Task: estimate the PET-OMat-S (machine-learned potential) result for the (010) orthorhombic Ca2Cu surface (space group Pnma, orthorhombic) (6.2 Å thick film).
Answer: surface energy 0.60 J/m²

Task: estimate the Stillinger-Weber (force field) result for CdZnSeTe (space group R3m).
Answer: cell volume per atom 28.1 Å^3/atom

Q: What does PBE0@PBE give for the (100) orthorhombic SiGeO4 surface (space group Cmmm, orthorhombic) (6.1 Å thick film)?
A: The calculated minimum direct band gap is 5.547 eV.

Task: estimate the DFT-PBE result for rhombohedral ZrBe5 (space group R32, rhombohedral).
Answer: cell volume per atom 11.7 Å^3/atom

Task: estimate the DFT-PBEsol result for tetragonal ScTiN2 (space group P4/mmm, tetragonal).
Answer: cell volume per atom 10.2 Å^3/atom

Q: What does DFT-HSE06 give for a (11-20) film of ScInN2 (ca. 7 Å thick)?
A: The electron affinity is 2.90 eV.

Task: estimate the DFT-PBEsol result for W_Ge^× in tetragonal WMoGeSi3 (space group P4mm, tetragonal) (24-atom supercell).
Answer: average DOS within approximately ±0.4 eV of the Fermi level 0.313 states/eV per atom

Q: What does DFT-PBE give for the (110) cubic MoNiSi surface (space group F-43m, cubic) (9.9 Å thick film)?
A: The workfunction is 4.76 eV.

Q: What does r2SCAN+rVV10 give for a sheet of rhombohedral Sb2SSeTe (space group R3m, rhombohedral) (3L)?
A: The calculated minimum direct band gap is 0.417 eV.

Q: What does PET-MAD-S 1.6+D3(BJ) (machine-learned potential) give for a sheet of Bi2Te3 (space group R-3m) (1 layer)?
A: The E_form is -0.22 eV per atom.

Task: estimate the MACE-MPA-0 (machine-learned potential) result for O_i^× in tetragonal CGeSi14 (space group P-4m2, tetragonal) (vs. pure elements, 32 atoms/cell) (remark: doubtful).
Answer: formation enthalpy -2.93 eV

Task: estimate the r2SCAN+rVV10 result for In_Nb in hexagonal NbMoS2Se2 (space group P-6m2, hexagonal) (1-in-4 replacement) (remark: doubtful: it includes the strain energy of another functional's geometry).
Answer: substitution energy 3.86 eV

Q: What does DFT-r2SCAN give for the (11-20) rhombohedral Li4NCl surface (space group R-3m, rhombohedral) (7.2 Å thick film) (remark: doubtful: it includes the strain energy of another functional's geometry)?
A: The surface energy is 0.61 J/m².

Task: estimate the DFT-PBE result for tetragonal Ga3SbS4 (space group I4/mmm, tetragonal).
Answer: average DOS within approximately ±0.4 eV of the Fermi level 0.394 states/eV per atom

Task: estimate the DFT (LDA) result for trigonal Ga4In4As3PSb4 (space group P3m1, trigonal) (remark: doubtful: it includes the strain energy of another functional's geometry).
Answer: E_form -0.14 eV per atom

Task: estimate the DFT-r2SCAN result for the (100) tetragonal NaAlSi surface (space group P4/nmm, tetragonal) (8.2 Å thick film).
Answer: calculated minimum direct band gap 0.337 eV

In the lab, InGaP2 (alloy, F-43m) shows a band gap of 1.9 eV (295 K).
Q: What does GW (G0W0 from PBE) give for CuAu-ordered InGaP2 (space group P-4m2)?
A: The calculated band gap Eg is 1.60 eV.

Q: What does PBE0@PBE give for the (100) tetragonal boron thiophosphate surface (space group I-4, tetragonal) (10.6 Å thick film)?
A: The ionization potential (IP) is 6.50 eV.

Task: estimate the DFT-r2SCAN result for a neutral B interstitial in Pd6AlBBi (space group P-6) (27-atom cell).
Answer: average DOS within approximately ±0.4 eV of the Fermi level 0.265 states/eV per atom

Task: estimate the DFT-PBE result for Y2Sc2Al3N7 (space group R-3m).
Answer: cell length a 3.161 angstrom and c-axis lattice parameter 53.85 angstrom

Q: What does DFT-PBE give for the (110) surface of BaSrO2 (space group P4/mmm) (10.9 Å film)?
A: The electron affinity is 1.11 eV.

Task: estimate the DFT-PBEsol result for Ni_Cr in rhombohedral copper chromium disulfide (space group R3m, rhombohedral) (1-in-7 replacement) (remark: doubtful).
Answer: net magnetic moment of the simulation cell (spin only) 15.01 Bohr magnetons and max. atomic spin moment ms 2.693 Bohr magnetons

Task: estimate the DFT-PBE result for the (110) cubic Na2CdPb surface (space group F-43m, cubic) (10.6 Å thick film).
Answer: nearest-neighbor distance averaged over all atoms 3.149 angstrom, film thickness (nucleus to nucleus) 8.929 angstrom and min. internuclear distance 3.077 angstrom

Q: What does DFT-PBEsol give for Sn substituting for Sb (site 2 of 3) in a sheet of BiSb3S3Te3 (1 in 6)?
A: The substitution energy is 0.04 eV.